Simulation summary

crystal & space group & system & functional & driving force to decompose in water at pH 7 and 1.23 V [eV per atom] & share of its atoms other than O and H that dissolve or leave as gas at pH 7 and 1.23 V [%] & volume of the solids with oxygen that it turns into at pH 7 and 1.23 V, over its own \\
\hline
NaScZrTe4 & R3m, No. 160 & pH: 7 & a Pourbaix diagram (r2SCAN+rVV10, with tabulated energies of ions and oxides) & 4.38 & 64 & 0.4 \\